Task: estimate the HSE06@PBE result for InGaAl2N4 (indium gallium aluminum nitride) in Cm (under biaxial strain of -1% in the (001) plane).
Answer: calculated band gap 2.94 eV

Q: What does DFT-r2SCAN give for ScNbO4 (scandium orthoniobate) in Cmmm ([100], [001] shear strain component = +2.4%)?
A: The mean distance to the nearest neighbour is 1.994 Å, the shortest distance from Nb to its first shell of neighbours is 1.952 Å and the longest distance from Nb to its first shell of neighbours is 2.021 Å.

Task: estimate the DFT (LDA) result for TaNbC2 in P-6m2 (-0.8% biaxial strain in the (0001) plane).
Answer: volume 12.5 Å³/atom

Task: estimate the PBE+U result for NaCrSi2O6 in C2/c.
Answer: formation energy -2.90 eV/atom

Q: What does DFT-r2SCAN give for Cs2CO3 (dicesium carbonate) in P63/mcm?
A: The formation energy is -1.81 eV/atom.
Measurements on Cs2CO3 (P21/c) find a formation enthalpy of -1127 kJ/mol.

Task: estimate the DFT (LDA) result for hydrophilite (calcium dichloride).
Answer: mean electron effective mass 0.80 m_e

Task: estimate the MACE-MPA-0 (machine-learned potential) result for BaAl2SnO6 (barium aluminum tin oxide) in R3.
Answer: elastic constant C44 44.83 GPa, Poisson's ratio (Hill average) 0.300, longitudinal speed of sound in a polycrystal 6.325 km/s, transverse speed of sound in a polycrystal 3.382 km/s and elastic Debye temperature 494.0 K

Q: What does DFT-PBE give for HgCd3S4 (mercury cadmium sulfide) in P3m1?
A: The mean electron effective mass is 0.08 m_e.

Task: estimate the Stillinger-Weber (force field) result for CdZn3Se3Te in Cm (-3.6% [010] uniaxial strain).
Answer: volume 25.0 Å³/atom

Task: estimate the PBE+D3(BJ) result for Sn4S3Se2Te3 in Pm.
Answer: lattice constant a 6.650 Å, lattice constant b 3.860 Å, lattice constant c 12.41 Å, density 5.793 g/cm³, mean distance to the nearest neighbour 2.735 Å and β of the conventional cell 90.29 °

Q: What does Stillinger-Weber (force field) give for Hg4S3Se in P3m1?
A: The elastic constant C44 is 20.44 GPa, the Poisson's ratio (Hill average) is 0.341, the longitudinal speed of sound in a polycrystal is 3.461 km/s, the transverse speed of sound in a polycrystal is 1.699 km/s and the elastic Debye temperature is 192.2 K.

Task: estimate the DFT-PBE result for SrCeO3 in P3m1 (-2% biaxial strain in the (0001) plane).
Answer: volume 15.4 Å³/atom

Task: estimate the DFT-PBEsol result for WMoO6 (tungsten molybdenum oxide) in Pmm2 (under biaxial strain of -3% in the (001) plane) (remark: doubtful).
Answer: energy relative to the unstrained cell 34.51 meV/atom

Q: What does DFT-PBEsol give for Sc3In2AlN6 (scandium indium aluminum nitride) in C2/m?
A: The mean electron effective mass is 0.53 m_e.

Q: What does revPBE give for an atomically thin sheet of Al2SeS (in-plane strain: +1.5%, biaxial)?
A: The ionization energy is 5.65 eV.

Task: estimate the PET-OMat-S (machine-learned potential) result for W2NbSi6 (tungsten niobium silicide) in C2/m.
Answer: volume 14.0 Å³/atom

Task: estimate the DFT-PBE result for LiAlHf2O6 (lithium aluminum hafnium oxide) in Pmm2.
Answer: density 6.263 g/cm³, mean distance to the nearest neighbour 1.974 Å, lattice constant a 3.451 Å, lattice constant b 9.292 Å, lattice constant c 4.025 Å and mean distance from the Hf site to its 5 nearest neighbours 2.027 Å

Q: What does PBEsol+D3(BJ) give for InBNAs in P-6m2?
A: The hole mass (harmonic mean over directions) is 0.977 m_e.

Task: estimate the LAK result for RuPtNi2Ge4 (ruthenium platinum nickel germanide) in Pm.
Answer: density of states within about 0.2 eV of the Fermi level 0.308 states/eV per atom

Task: estimate the DFT (LDA) result for α-germanium.
Answer: volume 22.3 Å³/atom
Experiment gives it a volume of 22.63 Å³/atom (298 K, diffraction).

Q: What does SevenNet-0 (machine-learned potential) give for W2AlN3 (tungsten aluminum nitride) in Immm?
A: The formation energy is -0.48 eV/atom.

Task: estimate the DFT-PBE result for antifluorite K2ReCl6 in Fm-3m (remark: not the ground state).
Answer: volume 28.3 Å³/atom
Measurements on it find a volume of 26.64 Å³/atom (diffraction).

Task: estimate the WC result for O'3-NaNiO2 in C2/m.
Answer: density of states within about 0.2 eV of the Fermi level 0.160 states/eV per atom, mean Fermi velocity 1.352 10⁵ m/s, spin polarisation near the Fermi level 92.67 % and largest spin moment on one atom 0.727 μB
As measured, NaNiO2 (C2/m) has an ordered moment of 1 μB (monoclinic Jahn-Teller distorted layered structure, powder, for Ni, neutron diffraction).

Task: estimate the DFT-PBE result for SnSiO4 in I41md.
Answer: lattice constant a 6.465 Å, lattice constant c 5.944 Å, density 5.635 g/cm³, mean distance to the nearest neighbour 1.824 Å, shortest distance from Sn to its first shell of neighbours 2.039 Å and longest distance from Sn to its first shell of neighbours 2.068 Å

Q: What does SCAN give for TiTaAg2 in P4/mmm?
A: The density of states within about 0.2 eV of the Fermi level is 0.704 states/eV per atom, the mean Fermi velocity is 4.998 10⁵ m/s, the spin polarisation near the Fermi level is 14.22 % and the largest spin moment on one atom is 0.766 μB.

Q: What does DFT-PBEsol give for TiInO3 (titanium indium oxide) in R3c?
A: The density of states within about 0.2 eV of the Fermi level is 0.551 states/eV per atom.

Task: estimate the MACE-MPA-0 (machine-learned potential) result for BaSrRu2O6 (barium strontium ruthenium oxide) in Amm2.
Answer: volume 13.2 Å³/atom

Q: What does DFT-PBEsol give for CoAl (cobalt monoaluminide) in P3m1?
A: The lattice constant a is 2.680 Å, the lattice constant c is 8.025 Å, the density is 5.715 g/cm³ and the mean distance to the nearest neighbour is 2.430 Å.
In the lab, CoAl (B2, Pm-3m) shows a density of 6.14 g/cm³ (from lattice parameters).

Q: What does DFT-PBE give for CdZnSSe in P3m1 (under biaxial strain of +2% in the (0001) plane)?
A: The volume is 25.3 Å³/atom.

Task: estimate the DFT-r2SCAN result for Sc2O2Se in I-4m2.
Answer: hole mass (harmonic mean over directions) 1.348 m_e

Task: estimate the RPBE result for La2ScTiO6 in P4/mmm (at 4 GPa) (remark: doubtful).
Answer: net magnetic moment 0.06 μB/atom

Q: What does MACE-MPA-0 (machine-learned potential) give for Pb2TiSnO6 (lead titanium tin oxide) in Pmm2?
A: The formation energy is -1.98 eV/atom.